DFT results

We ran DFT (PBEsol) on LiMgPtBi (#216) (on the lattice of LiMgPtSb) and found that its compression modulus is 116 GPa.
When C₃Se₈ (#2) is calculated with rVV10, the compression modulus is 18 GPa.
We ran vdW-DF2 on 1T-titanium(IV) sulfide (#164) and found that its compression modulus is 36 GPa. Measurements on TiS2 (P-3m1) find a bulk modulus of 45.9 GPa (by x-ray diffraction under pressure).
When Zr5Si2C3 (R-3m) is calculated with r2SCAN meta-GGA, the compression modulus is 168 GPa.